First-principles data

CsInAs [C2/m] was studied in PBEsol, where its cell volume per atom equals 34.7 A^3/atom.
Pb3Ti2SnO9 (lead titanium tin oxide) [Cm, no. 8] (ε_[001] = -3%, uniaxial) was studied in PBEsol, where its calculated lowest direct band-gap energy E_dir equals 2.525 eV.
FeNi7B4 (iron nickel boride) [Cmm2, no. 35] was studied in PBEsol, where its density of states N(E) averaged over approximately EF ± 0.4 eV equals 0.704 states/eV per atom, its electron spin polarization in an energy window around EF equals -10.88 %, its G_Hill equals 115.5 GPa, its Hill-averaged Young's modulus equals 303.9 GPa, its largest on-site spin moment equals 1.630 μ_B and its Voigt-Reuss-Hill Poisson ratio ν_VRH equals 0.316.
Within PBEsol, Zr6FeIn5 [Immm] is found to have a formation energy per atom of -0.30 eV per atom.
Within PBEsol, Ag5Pt2 [I4/mmm] is found to have a stiffness matrix element C33 of 184.8 GPa, a stiffness matrix element C44 of 61.91 GPa, a Voigt-Reuss-Hill Poisson ratio ν_VRH of 0.361, an isotropic aggregate VP of 3.975 km/s, an aggregate shear-wave velocity VS of 1.856 km/s and a ΘD (elastic) of 246.5 K.
Within r²SCAN, Ca3GeHfO7 [I4mm, no. 107] (lattice parameters set to Sr3HfGeO7 values) is found to have a mean nearest-neighbour (NN) spacing of 2.084 angstrom and an average first-shell bond length around the Ca site of 2.763 angstrom.
As measured, C10H18Br2N4S2Sn (P-1) at ambient pressure has a volume of 11.75 Å³/atom (293 K, diffraction). C10H18Br2N4S2Sn [P-1, no. 2] (3 GPa) was studied in r²SCAN+D3(BJ), where its cell volume per atom equals 9.6 A^3/atom.
Zr3TiV2Ge4 [Amm2] was studied in HSE06, where its calculated Eg equals 0.00 eV.
Within r²SCAN, TiSe (titanium selenide) [Pnma, no. 62] (biaxially strained by -1.2% in the (001) plane) is found to have a maximum distance from Ti to its first-shell neighbors of 2.959 angstrom and a strain along the (001) plane normal of 1.034 %.
BaBiO6ScSr [R3, no. 146] was studied in GW (G₀W₀@r²SCAN), where its calculated lowest direct band-gap energy E_dir equals 4.196 eV.
C4H6Te4 [P21/c, no. 14] was studied in r²SCAN+D3(BJ), where its D_calc equals 4.426 g/cm3, its mean nearest-neighbour (NN) spacing equals 1.417 angstrom, its length of lattice vector a equals 3.481 angstrom, its unit cell dimension b equals 13.58 angstrom, its unit cell dimension c equals 9.032 angstrom and its angle between the a and c axes of the conventional cell equals 97.15 deg.
When unstrained Ge (P43212) is measured, the volume is 20.45 Å³/atom (diffraction). Within PET-OMat-S (machine-learned potential), Ge [P43212] (+3% biaxial strain in the (100) plane) is found to have a cell volume per atom of 22.8 A^3/atom.
Measurements on unstrained Pt2Si (I4/mmm) find a volume of 15.49 Å³/atom (diffraction). Within WC, Pt2Si (platinum silicide) [I4/mmm, no. 139] (biaxially strained by +3.6% in the (100) plane) is found to have a cell volume per atom of 15.8 A^3/atom.
Within r²SCAN, Ge3MnSSe3 [Cm, no. 8] (remark: not the ground state; without LO-TO splitting) is found to have a highest-frequency Γ mode without LO–TO splitting of 229 cm-1.
Within BLYP, zinc-blende CoN (biaxially strained by -1% in the (110) plane) is found to have a cell volume per atom of 9.9 A^3/atom.
Within PET-MAD-S 1.6 (machine-learned potential), AlIn4N4Sb [R3m, no. 160] is found to have a cell volume per atom of 17.6 A^3/atom.
Within PET-OMat-S (machine-learned potential), Ni7Pd2 intermetallic [P-62m, no. 189] is found to have a formation energy per atom of 0.12 eV per atom.
Hf6CoTe2 [P-62m] was studied in OFR2, where its cell volume per atom equals 19.9 A^3/atom.
ordered W0.25Mo0.75STe [P-6m2, no. 187] was studied in HSE06+D3(BJ), where its calculated Eg equals 0.00 eV.
Within PBEsol+U+D3(BJ), a 2D form of NpO5Te is found to have a conduction band minimum below the vacuum level of 4.72 eV.
As measured, unstrained FeAl (Pm-3m) has a band gap of 0 eV (metallic, no gap). FeAl intermetallic [Pm-3m, no. 221] (biaxially strained by +0.8% in the (111) plane) was studied in HSE06, where its calculated Eg equals 0.00 eV.
Within DD-PBE0, O [Cmcm, no. 63] (initial space group P-1) is found to have a calculated Eg of 1.90 eV.
Within r²SCAN, Sc5Ni [C2/m] (at 2 GPa) is found to have a maximum distance from Sc to its first-shell neighbors of 3.777 angstrom and a (V − V0)/V0 of -3.029 %.
BCaN3Sr2 [P4/mmm, no. 123] was studied in r²SCAN, where its length of lattice vector a equals 3.722 angstrom, its unit cell dimension c equals 8.395 angstrom, its D_calc equals 3.829 g/cm3 and its mean nearest-neighbour (NN) spacing equals 1.979 angstrom.